DFT results

BaLa₂In₂Se₇ (space group Pbam)
functional: BLYP
lattice parameter along the a axis: 12.613 Å
lattice parameter b: 13.480 Å
lattice parameter c: 4.302 Å

Nd₃Ga₃Ge₂O₁₀S₃ (space group P-62c), r2SCAN-optimized structure
functional: TASK
remark: 4f levels left out
calculated E_gap: 4.74 eV

HoMnO3 (space group P63cm)
functional: PBE0
bulk modulus B0: 175 GPa

Bi₁₂SiO₂₀ (space group I23)
functional: MS2
bulk modulus B0: 64 GPa
observed: bulk modulus = 63 GPa (powder, synchrotron X-ray diffraction under pressure)

B2 YAu
functional: MS2
formation energy per atom: -0.85 eV atom⁻¹

MgB₄ (space group Pnma)
functional: PBE+D3
mean atomic volume: 8.7 Å³ per atom
observed: volume = 9.04 Å³/atom (diffraction)

Ca₁₂Al₁₄O₃₃ (space group I-4)
functional: BEEF-vdW
calculated E_gap: 1.85 eV
observed: Ca12Al14O33 (I-43d): band gap = 7.0 eV (stoichiometric insulating C12A7, approximate)

Be2C (space group Fm-3m)
functional: B3LYP
calculated minimum direct band gap: 5.61 eV

V₆O₁₃ (space group C2/m)
functional: BEEF-vdW
spin moment of vanadium: 0.80 Bohr magnetons
spin moment of oxygen: 0.14 Bohr magnetons

tetragonal CsAuBr₃ perovskite (space group I4/mmm)
functional: DFT (PBEsol)
calculated E_gap: 0.36 eV
observed: band gap = 1.6 eV (optical measurement)

C14 HfMn2 (space group P63/mmc)
functional: B3LYP
mean atomic volume: 17.6 Å³ per atom
observed: volume = 14.79 Å³/atom (diffraction)

Bi₄GeTe₇ (space group P-3m1)
functional: r2SCAN meta-GGA
calculated E_gap: 0.99 eV
observed: band gap = 0.17 eV (layered, alternating Bi2Te3 quintuple and GeBi2Te4 septuple layers, PbBi4Te7 type, single crystal, 23 K, ARPES)

scheelite-type PbMoO₄
functional: PBE0
calculated E_gap: 4.70 eV

calcite-type VBO₃ (space group R-3c)
functional: DFT-LDA
formation energy per atom: -2.60 eV atom⁻¹

Th₃Si₂ (space group P4/mbm)
functional: DFT (PBEsol)
formation energy per atom: -0.68 eV atom⁻¹
observed: formation enthalpy = -279.6 kJ/mol, or -0.5796 eV/atom (298 K)

gray As (space group R-3m)
functional: vdW-DF2
remark: it relaxed far from the starting structure
lattice parameter along the a axis: 3.823 Å
lattice parameter c: 13.621 Å
observed: a = 3.76, c = 10.555 Å (arsenic structure, 299 K, X-ray diffraction)